compound	space group	case	lab value	method	remark	result
Sc3InS6	R3, #146	-	-	AMSET without the carriers' screening of phonons (r²SCAN's bands fitted to HSE06's, with spin-orbit coupling)	-	Fröhlich scattering fraction for holes in the impurity-free crystal at 600 K 98 %; p-type power factor anisotropy at 600 K (AMSET, best-axis peak over worst-axis value at the same doping) 1.3; (S²σ)_max for hole doping along the highest-PF axis (AMSET, T = 600 K) 8.0 μW/(cm K²); electrical conductivity σ computed with AMSET for 10¹⁹ cm⁻³ hole doping at 600 K 10 S/cm; hole mobility at p = 10¹⁹ cm⁻³ and 600 K (AMSET) 6 cm²/(V s)
Sr2Sc2O5	Pbam	-	-	r²SCAN	-	V/N 14.3 A^3/atom
TiTaAl6	P4/mmm, #123	-	-	r²SCAN	-	mass per unit volume 5.18 g cm⁻³; energy relative to competing phases 2 meV per atom; cohesive energy 4.68 eV/atom; total DOS at the Fermi energy 0.25 per eV per atom
Nb2Fe3Ir	P63/mmc	-	-	r²SCAN	-	TD-DFT optical penetration depth δp at λ = 30.4 nm 8.8 nm; TD-DFT optical penetration depth δp at λ = 58.4 nm 7.7 nm; TDDFT reflectance at 30.4 nm 2.85 %; TDDFT reflectance at 58.4 nm 16.2 %
AlSiP3	Pnma, #62	-	-	r²SCAN	-	magnetic moment 0.00 μ_B/atom
elpasolite Rb2NaAlF6	Fm-3m	-	-	r²SCAN	-	shear modulus μ 30 GPa; Young's modulus E 75 GPa
NaCl-type strontia	-	temperature: 300	thermal conductivity 10 W/(m K) (300 K)	HSE	-	HSE06 κph(300 K) along the crystallographic c axis from the Peierls–Boltzmann equation 11.65 W m⁻¹ K⁻¹
chalcopyrite copper gallium disulfide	-	-	electronic permittivity 6.15 (298 K)	r²SCAN	-	clamped-ion dielectric permittivity ε(∞) 7.41; lowest Γ-point optical vibrational wavenumber 84 cm⁻¹; highest zone-centre vibrational frequency including the LO shift 390 cm⁻¹; 1/ε∞ − 1/ε_0 0.0323
Ca3SnSe4	R-3m	temperature: 300	-	r²SCAN+rVV10	-	κL along c at 300 K (r2SCAN-BTE) 1.92 W m⁻¹ K⁻¹
AgMg2InSe4	Pmn21, #31	temperature: 300	-	r²SCAN	-	max. principal κL (300 K, BTE, r2SCAN) 2.19 W m⁻¹ K⁻¹; Tr(κL)/3 of the isotopically pure material at 300 K (BTE, r2SCAN functional) 2.01 W m⁻¹ K⁻¹; proportion of heat-carrying phonon scattering due to four-phonon interactions in an r2SCAN BTE calculation at 300 K 22.5 %; phonon mean free path at 50% cumulative lattice thermal conductivity at 300 K (BTE, r2SCAN) 76.0 nm; r2SCAN-BTE κl ∥ a at 300 K 2.01 W m⁻¹ K⁻¹; lattice thermal cond. κ_latt ∥ b (T = 300 K, r2SCAN, Boltzmann eq.) 1.75 W m⁻¹ K⁻¹
Zr4Co2In3Sn2	P2/m, #10	-	-	r²SCAN	-	mass per unit volume 7.88 g cm⁻³; energy relative to competing phases 55 meV per atom; cohesive energy 4.58 eV/atom; total DOS at the Fermi energy 0.45 per eV per atom
ordered BeSn0.5Ge0.5P2	I-4, #82	-	-	derived from AMSET without the carriers' screening of phonons (r²SCAN's bands fitted to HSE06's, with spin-orbit coupling), and from the phonons' Boltzmann equation (r²SCAN)	-	figure of merit zT at 900 K and optimal electron doping, with κl scaled from its 300 K value 0.318
CdBeSe2	I-42d, #122	temperature: 300	-	Boltzmann equation in r²SCAN	-	average lattice thermal conductivity at 300 K from the Boltzmann transport equation with r2SCAN 7.11 W m⁻¹ K⁻¹; r2SCAN phonon thermal conductivity κph in the direction of poorest heat conduction at 300 K 6.29 W m⁻¹ K⁻¹; r2SCAN anisotropy ratio (max/min) of the lattice thermal conductivity κL at 300 K 1.19; r2SCAN average phonon linewidth-to-frequency ratio at 300 K 0.9 %; relative coherence contribution to the lattice thermal conductivity at 300 K (BTE, r2SCAN) 1.57 %
KNiIO6 (potassium nickel(IV) periodate)	P312, #149	temperature: 300	-	HSE	-	HSE06 κph(300 K) along the crystallographic c axis from the Peierls–Boltzmann equation 1.56 W m⁻¹ K⁻¹
Ta2W5	R-3m, #166	-	-	r²SCAN, from the optical spectrum	-	intraband plasma energy ħω_p 6.25 eV
Ca3ZnO4	P4/mmm, #123	-	-	r²SCAN+rVV10	-	formation enthalpy -2.80 eV/atom
GaGeTe (gallium germanium telluride)	R-3m, #166	-	-	HSE	-	computed bandgap energy 0.90 eV
BaY2O4 (barium yttrium oxide)	Pnma, #62	-	-	evGW0	-	computed bandgap energy 5.72 eV
Ti4AsN3	P63/mmc, #194	-	-	r²SCAN	-	mass per unit volume 5.79 g cm⁻³; energy relative to competing phases 69 meV per atom; cohesive energy 6.15 eV/atom; total DOS at the Fermi energy 0.31 per eV per atom
ZrReSi	P-62m, #189	-	-	the Boltzmann equation for a metal (r²SCAN, scaled by Ziman's formula, with PBEsol's spin-orbit correction)	-	electrical resistivity due to phonon scattering at 77 K in the Ziman approximation, using r2SCAN with any correction for spin-orbit interaction 6.61 uOhm cm
Ca3ZnAl	Cmcm, #63	-	-	r²SCAN, for the best-conducting or the mean polarisation	above a zero of ε1 at 4.05 eV that is too damped to count	lowest plasmon energy for the most conductive or the average polarisation 10.55 eV
(3 1 0) Ti4TaC4 surface	I4/m, #87	-	-	r²SCAN	-	surface energy 2.11 J/m^2
Y3NiGe2	Pnma	-	-	GGA-PBEsol	-	compression modulus 82 GPa
ScFe4Ga4Al4	I4/mmm, #139	-	-	r²SCAN	-	mass per unit volume 5.87 g cm⁻³; energy relative to competing phases 7 meV per atom; cohesive energy 4.04 eV/atom; total DOS at the Fermi energy 0.49 per eV per atom
Ni2Ir	Immm, #71	-	-	r²SCAN	-	magnetic moment 0.82 μ_B/atom
Pd5SnSe2	I4/mmm, #139	-	-	r²SCAN+rVV10	-	compression modulus 62 GPa
Al2(CN2)3	R-3c, #167	-	-	the Bethe-Salpeter equation for an X-ray absorption spectrum (on r²SCAN's bands)	-	BSE absorption cross-section at the first N K-edge peak 2.42 Mb
RbCd4As3	R-3m, #166	-	-	r²SCAN+rVV10	-	formation enthalpy -0.33 eV/atom
perovskite scandium chromite	-	-	ordered moment 2.7 μB (for Cr, 1.5 K, neutron powder diffraction)	r²SCAN	-	maximum local moment m_max 2.32 μ_B; saturation magnetisation μ_0M_s 0.00 T; ferromagnetic stabilization energy relative to the lowest competing magnetic order -22 meV per magnetic atom
Ti2BN	Cmcm, #63	-	-	r²SCAN	-	formation enthalpy -1.45 eV/atom
K2GeSi6O15	Cc, #9	-	-	r²SCAN	-	phonon mean free path at 50% cumulative lattice thermal conductivity at 300 K (BTE, r2SCAN) 1.7 nm; proportion of heat-carrying phonon scattering due to four-phonon interactions in an r2SCAN BTE calculation at 300 K 27.0 %
LiMgP	P-43m	-	-	r²SCAN	-	compression modulus 51 GPa